Calculated properties

compound	symmetry	case	theory	remark	ionization potential (IP) [eV]	measured
BiSbTe3	-	Se replacing Te (next to 2 Bi and 1 Sb) in a sheet, 1 in 12	HSE06@PBE	doubtful	5.5	-
brookite (TiO2)	-	(0 1 0) face, 13.9 Å film	DFT-LDA	-	8.1	TiO2 (anatase, I41/amd): ionisation energy = 7.3 eV (valence band maximum relative to vacuum)
(1 0 0)-oriented PbSbO2Br surface	I4mm	3.9 Å film	HSE06@PBE	-	6.4	-
PtS2	P-3m1	sheet, 3 layers	PBE+D3(BJ)	-	5.4	-
(1 0 0)-oriented ordered Ge0.5Si0.5O2 surface	P2_1	13.2 Å film	HSE06@PBE	-	8.2	-
ZnPbTe2	P6_3mc	sheet, 3 layers	HSE06 hybrid DFT	doubtful	5.0	-
(1 1 0)-oriented tetragonal SrC2 surface	-	8.7 Å film	HSE06@PBE	-	5.5	-
(1 1 0)-oriented chalcopyrite GaAgSe2 surface	-	4.2 Å film	vdW-DF-C09	-	6.1	-
LiBO2	P21/c	(010) surface, 6.6 Å film	r2SCAN meta-GGA	-	6.7	-
(1 0 0)-oriented LiAgS surface	Cmcm	6.8 Å film	DFT-LDA	-	5.2	-
As2Sb2Se3Te3	Cm	sheet, 2 layers	PBE+D3(BJ)	doubtful	4.5	-
Ge2Si3	C2/m	(001) surface, 10.7 Å film, hydrogen-capped	DFT-LDA	-	4.9	-
CdPbTe2	R3m	sheet, 3 layers	vdW-DF-cx	doubtful	5.4	-
SnZnSi2O6	C2/c	(001) surface, 5.1 Å film	r2SCAN meta-GGA	-	7.1	-
(0 1 0)-oriented TiSiN2O surface	Cc	8.7 Å film	DFT (PBEsol)	-	5.1	-
InSb	-	(10-10) film, about 12 Å thick, with P for the outermost Sb	DFT (PBEsol)	-	4.9	-
(11-20)-oriented TiSiC2 surface	P6_3mc	4.9 Å film	DFT (PBE)	-	4.4	-
GaCuBr4	P2/m	sheet, 2 layers	DFT-LDA	-	5.5	-
WMoTe4	Cm	sheet, 2 layers	DFT-LDA	doubtful	5.1	-
CNH6F	R3m	sheet, 2 layers	PBEsol+D3(BJ)	doubtful	7.8	-
SnSSe	P63mc	sheet, 1 layer	DFT-LDA	doubtful	6.4	-
(1 0 0)-oriented GaInSeTe surface	C2	12.7 Å film	DFT (PBE)	-	5.1	-
(1 0 0)-oriented tetragonal VLaO4 surface	-	11.3 Å film	DFT (PBE)	-	7.0	-
wulfenite (MoPbO4)	I4_1/a	(0 0 1) face, 12.0 Å film	DFT (PBEsol)	-	7.0	-
(0 1 0)-oriented TiGeO4 surface	Cmmm	16.1 Å film	DFT (PBEsol)	-	7.6	-
Sb2Se3	Pnma	sheet, 2 layers	PBE+D3	-	4.9	Sb2Se3 (orthorhombic, Pbnm setting, Pnma): ionisation energy = 5.13 eV ((100) face, XPS valence band edge and secondary electron cut-off)
(0 1 0)-oriented K5RbCl6 surface	C2/m	6.7 Å film	HSE06@PBE	-	6.7	-
(1 1 0)-oriented TaAlO4 surface	I4_1md	6.9 Å film	DFT (PBE)	-	8.0	-
(11-20)-oriented AlBi2TiO6 surface	R-3	11.1 Å film	DFT (PBEsol)	-	4.7	-
Bi2Sb2SeSTe4	-	neutral Te vacancy (site 4 of 4) in a sheet, 20-atom cell	PBE0@PBE	doubtful	5.6	-
(0 0 1)-oriented TcAgO4 surface	I4_1/a	11.1 Å film	HSE06 hybrid DFT	-	7.8	-
Al5PAs4	R3m	(11-20) surface, 6.0 Å film	HSE03	-	5.7	-